Computed values

monoclinic Al6N3P2As [Pm] by r2SCAN meta-GGA → ⟨d_NN⟩ for Al 1.940 Å
hexagonal WO3 [P63] by DFT-LDA → volume per atom 11.4 A^3/atom [experiment: WO3 (P21/c): volume 13.24 Å³/atom (diffraction)]
HfVFeNi [P4mm] by GGA-PBEsol → N(E) within ~0.4 eV of E_F 1.014 states/eV per atom
Co3Cu [Imm2] by EAM (force field) → Hill shear modulus 64.87 GPa, Young's modulus (Voigt–Reuss–Hill average) 172.9 GPa, maximum zone-centre phonon frequency ω_max of the modelled cell 309.8 cm-1, Poisson's ratio (Voigt–Reuss–Hill average) 0.333, isotropic aggregate V_P 5.410 km/s, polycrystalline transverse sound velocity 2.709 km/s
orthorhombic CoRhPtW [Ama2], superlattice with a 1 + 1 repeat by GGA-PBEsol → heat of formation -0.22 eV per atom
NbS2H [R3m] by DD-r2SCANH → calculated bandgap 2.43 eV
tetragonal LuLaBaO2 [P4/mmm], superlattice with a 1 + 1 repeat by r2SCAN meta-GGA → heat of formation -2.46 eV per atom
SiGe [P21], 2 + 2 superlattice by TPSS → volume per atom 19.5 A^3/atom
RuRhCo [Pmm2] by TM → calculated bandgap 0.00 eV
monoclinic MoTaTi2GeSi [Pm], superlattice with a 2 + 2 repeat by r2SCAN meta-GGA → density 8.453 g cm⁻³, nearest-neighbor distance averaged over all atoms 2.571 Å, unit-cell parameter a 7.197 Å, length of lattice vector b 3.508 Å, c-axis lattice parameter 7.367 Å, β (conventional cell) 90.73 degrees
cubic AlCoRuTa [F-43m] by GGA-PBEsol → magnetization M 0.24 μ_B/atom
orthorhombic UCaSi4 [Pmma], superlattice with a 2 + 2 repeat by PBEsol+SOC (remark: not the ground state) → magnetization M 0.18 μ_B/atom
orthorhombic FeMnW2V4 [Pmm2] by GGA-PBEsol → density 11.01 g cm⁻³, nearest-neighbor distance averaged over all atoms 2.483 Å, unit-cell parameter a 2.959 Å, length of lattice vector b 4.188 Å, c-axis lattice parameter 8.305 Å, average nearest-neighbor distance around W (CN = 14) 2.760 Å
cubic AlCoMn2 [F-43m] by MS2 → largest atomic spin magnetic moment 3.399 Bohr magnetons
orthorhombic Ga4Co4CaSr [F222], superlattice with a 1 + 1 repeat by r2SCAN meta-GGA → density 6.070 g cm⁻³, nearest-neighbor distance averaged over all atoms 2.474 Å, unit-cell parameter a 5.579 Å, length of lattice vector b 10.04 Å, c-axis lattice parameter 12.55 Å, average nearest-neighbor distance around Sr (CN = 18) 3.314 Å
ZrSnO4 [P-421m], 2 + 2 superlattice by GGA-PBEsol → volume per atom 12.5 A^3/atom
monoclinic AgPO2 [Pm] by HSE06+D3 → average nearest-neighbor distance around Ag (CN = 2) 2.231 Å
tetragonal CdZnPd2Pt2Sc2 [P-4m2], superlattice with a 1 + 1 repeat by DFT-LDA (remark: doubtful: it includes the strain energy of another functional's geometry) → heat of formation -0.85 eV per atom
orthorhombic Ni5Ti [Cmmm] by BEEF-vdW → N(E) within ~0.4 eV of E_F 1.097 states/eV per atom
tetragonal Al2RuCu [P4/mmm], superlattice with a 3 + 3 repeat by DFT-LDA (remark: doubtful: it includes the strain energy of another functional's geometry) → heat of formation -0.45 eV per atom
Zr6Al2BC [Fm-3m], 1 + 1 superlattice by PET-OMat-S (machine-learned potential) → heat of formation -0.48 eV per atom
tetragonal NiWBaAs2 [I-4m2] by r2SCAN meta-GGA → calculated bandgap 0.00 eV
hexagonal LuHBr2 [P63/mmc] by MS0 → conduction-band effective mass 0.85 mₑ
hexagonal HgHf2N [P63/mmc] by PET-OMAD-S (machine-learned potential) → heat of formation -1.13 eV per atom